AuCoS2 (P2/c)
functional: r²SCAN
computed minimum vertical band gap: 0.168 eV

NiAs-type BaO
functional: TASK
computed minimum vertical band gap: 3.984 eV
expt.: BaO (NaCl type, Fm-3m): smallest direct gap 3.98 eV (single crystal, 2 K, direct gap at X point)

MgCd2Sn2O5 (Cm)
functional: HSE
computed minimum vertical band gap: 2.240 eV
hole effective mass m_h* harmonically averaged over directions: 1.151 m_0

Cd3Zn5S4Se4 (P3m1)
functional: AM05
computed minimum vertical band gap: 0.886 eV

In4Al2P3Sb2As (R3), -0.75% biaxial strain in the (10-10) plane
functional: PBEsol0
computed minimum vertical band gap: 1.114 eV

Ag4SnGeSe2Te4 (Cm)
functional: HSE
computed minimum vertical band gap: 0.598 eV

Hg2TeS (P1), +1.2% uniaxial strain along [100]
functional: AM05
computed minimum vertical band gap: 0.850 eV

Ag3AuCd2O8 (P-1), -3.6% biaxial strain in the (010) plane
functional: HSE
computed minimum vertical band gap: 2.056 eV

Se3Te2 (Cc)
functional: HSE06+D3(BJ)
computed minimum vertical band gap: 1.612 eV
expt.: Te0.4Se0.6 (alloy, P3121): band gap 1.25 eV (film, transmittance and reflectance)

anti-K2NiF4-type Ca4Bi2O, +2.4% shear strain between [001] and [100]
functional: HLE16
computed minimum vertical band gap: 1.381 eV

Ba2SrZr3O9 (Pmm2)
functional: HSE
computed minimum vertical band gap: 5.105 eV

ZrSn4S4Se6 (P3m1)
functional: HSE12
computed minimum vertical band gap: 1.858 eV
median of the energy distribution of optical transitions: 5.686 eV

BiO2 (C2/c), +3% biaxial strain in the (001) plane
functional: evGW0@r²SCAN
computed minimum vertical band gap: 2.230 eV
expt.: unstrained BiO2 (C2/c): optical gap 2.0 eV (at an unstated temperature)

Zn7HgSe7Te (P3m1), -1% uniaxial strain along [0001]
functional: PBE0
computed minimum vertical band gap: 1.854 eV

La2STeH2 (P-3m1), +1% uniaxial strain along [1-100]
functional: r²SCAN
computed minimum vertical band gap: 2.080 eV

Na2TlCl5 (I4mm)
functional: B3PW91
computed minimum vertical band gap: 3.983 eV
median of the energy distribution of optical transitions: 10.57 eV

MgSnPAs (I212121)
functional: mTASK
computed minimum vertical band gap: 2.358 eV

SnGeSi3 (Imm2)
functional: HSE
computed minimum vertical band gap: 1.196 eV

Pb2HgO2Cl2 (C2/m)
functional: DSH
computed minimum vertical band gap: 3.925 eV
median of the energy distribution of optical transitions: 8.052 eV

C12H12CrO6 (R3)
functional: HSE06+D3(BJ)
computed minimum vertical band gap: 4.421 eV

orthorhombic LaTaO4
functional: HLE17
computed minimum vertical band gap: 2.947 eV

tetragonal tungsten bronze K3Li2Nb5O15 (P4/mbm), -1.5% biaxial strain in the (110) plane
functional: HISS
computed minimum vertical band gap: 4.343 eV
expt.: unstrained K3Li2Nb5O15 (P4bm): band gap 3.2 eV (298 K)

open-framework Si (Si24), +3.38% shear strain between [010] and [100]
functional: B3PW91
computed minimum vertical band gap: 1.567 eV
expt.: unstrained Si (Cmcm): smallest direct gap 1.39 eV (powder, optical absorption edge)

SrZrO3 (Cmcm), at 2.5 GPa
functional: HSE
computed minimum vertical band gap: 5.146 eV

BaSeP2O8 (C2/m), -3% biaxial strain in the (001) plane
functional: DD-r²SCANH
computed minimum vertical band gap: 5.322 eV

Bi7SbSe12 (Pm), on the lattice of Bi7SbS12
functional: PBEsol+D3
computed minimum vertical band gap: 0.890 eV

Al5P2As3 (I-4m2), at 1 GPa
functional: mBJ
computed minimum vertical band gap: 2.257 eV

α-N (Pa-3), -3.6% uniaxial strain along [110], other dimensions held
functional: DD-RSH-CAM
computed minimum vertical band gap: 14.90 eV
expt.: N2 (Pa-3): optical gap 8.5 eV (film, 6 K, VUV absorption)

Rb2AsGeH (P2_1/m), on the lattice of Rb2AsSnH
functional: GW (G0W0@r²SCAN)
computed minimum vertical band gap: 0.760 eV

Sn2Cd3Se4Te (Imm2)
functional: GGA-PBEsol
computed minimum vertical band gap: 0.620 eV

SiC2N4 (Pn-3m)
functional: BLYP
computed minimum vertical band gap: 4.302 eV

LuInCr2O8 (P-3m1)
functional: HSE
computed minimum vertical band gap: 2.265 eV
hole effective mass m_h* harmonically averaged over directions: 1.571 m_0